DFT results

Mg<sub>2</sub>Y<sub>3</sub>Al (No. 164)
functional: PET-OMat-S (machine-learned potential)
bulk modulus K: 47 GPa

Pd<sub>3</sub>Sn<sub>4</sub> (No. 166)
functional: vdW-DF2
DOS near E<sub>F</sub> (about ±0.2 eV): 0.483 states/eV per atom

CrWMn<sub>2</sub>Rh<sub>12</sub> (No. 139)
functional: r²SCAN
enthalpy of formation: -0.23 eV/atom

YScTe<sub>4</sub> (No. 12)
functional: r²SCAN
crystal density: 6.089 g/cm³
mean distance to the closest neighbouring atom: 2.949 Å
lattice parameter a: 7.190 Å
unit cell dimension b: 14.19 Å
cell parameter along the c axis: 7.368 Å
β (conventional cell): 110.8 degrees

C5H8Cl8V2O5 (P21/c), on the lattice of C5H8Cl8Nb2O5
functional: HSE06+D3(BJ)
calculated band gap E<sub>g</sub>: 2.15 eV

TeO<sub>3</sub> (No. 167), under uniaxial strain of -1.6% in the [0001] direction
functional: HSE06+BSE
E<sub>b</sub> (lowest direct exciton): 0.377 eV
refractive index at λ = 589 nm from the Bethe–Salpeter equation: 2.187

Cd<sub>3</sub>Zn<sub>2</sub>Se<sub>2</sub>Te<sub>3</sub> (No. 44)
functional: r²SCAN
lattice parameter a: 4.371 Å
unit cell dimension b: 4.391 Å
cell parameter along the c axis: 31.09 Å
crystal density: 5.615 g/cm³
mean distance to the closest neighbouring atom: 2.662 Å

K<sub>3</sub>AsP<sub>2</sub> (No. 15), under uniaxial strain of +1.6% in the [100] direction
functional: PBEsol
elastic strain energy: 0.100 meV per atom
uniaxial stress σ (positive in tension): 0.086 GPa

Ta<sub>3</sub>Ag<sub>2</sub> (No. 139)
functional: PBEsol
enthalpy of formation: 0.12 eV/atom

1T-NbSe<sub>2</sub> (No. 164), under uniaxial strain of +1.2% in the [1-100] direction
functional: MS-PBEl
calculated band gap E<sub>g</sub>: 0.00 eV
measured: unstrained NbSe2 (P63/mmc): band gap 0 eV (a metal, no gap)

In4Al3N4Sb3 (R3m)
functional: r²SCAN
crystal density: 5.619 g/cm³
mean distance to the closest neighbouring atom: 2.211 Å
lattice parameter a: 3.559 Å
cell parameter along the c axis: 77.70 Å
average nearest-neighbor distance at the 4-coordinate N site: 2.131 Å

TiNiCu (Cmcm), on the lattice of TiRhCu
functional: PBEsol
mean distance to the closest neighbouring atom: 2.573 Å
average nearest-neighbor distance at the 12-coordinate Ni site: 2.683 Å

Ti<sub>3</sub>ZrS<sub>8</sub> (No. 166)
functional: HSE06+D3(BJ)
calculated band gap E<sub>g</sub>: 0.78 eV

InAl<sub>3</sub>P<sub>2</sub>SbAs (No. 8), under biaxial strain of +1% in the (100) plane
functional: optPBE-vdW
hole effective mass m<sub>h</sub>* harmonically averaged over directions: 0.228 m_0

PdAu<sub>6</sub>Ga (No. 139)
functional: PET-OMat-S (machine-learned potential)
lowest zone-center optical phonon frequency (negative if imaginary): 38.19 1/cm

Zr<sub>3</sub>VS<sub>3</sub>Se<sub>5</sub> (No. 156)
functional: r2SCAN+D3(BJ)
remark: doubtful: it includes the strain energy of another functional's geometry
enthalpy of formation: -1.29 eV/atom

BeZn2SeTe2 (Imm2)
functional: r²SCAN
conduction-band effective mass: 0.40 m_0

Sc<sub>4</sub>AsS<sub>4</sub> (No. 12)
functional: PBEsol
Debye temperature derived from elastic moduli: 456.4 K

AlGaV<sub>2</sub>O<sub>8</sub> (No. 8)
functional: r²SCAN
calculated E<sub>g</sub>^dir: 2.636 eV

YNi<sub>2</sub>C<sub>2</sub> (No. 70)
functional: BEEF-vdW
enthalpy of formation: 0.01 eV/atom

rosiaite (PbSb<sub>2</sub>O<sub>6</sub>), under biaxial strain of -4.5% in the (0001) plane
functional: LAK
calculated band gap E<sub>g</sub>: 3.57 eV
measured: PbSb2O6 (P-31m): optical gap 3.54 eV (taking the edge as indirect, at an unstated temperature, by diffuse reflectance, on a powder)

HfTiAsP (No. 186)
functional: HSE06
calculated band gap E<sub>g</sub>: 0.00 eV

PdAgZnAl (P-43m)
functional: MACE-MPA-0 (machine-learned potential)
bulk modulus K: 109 GPa

La<sub>4</sub>GeAsTe<sub>2</sub> (No. 10), under biaxial strain of -1% in the (010) plane
functional: HSE06
atomic volume: 31.6 Å³/atom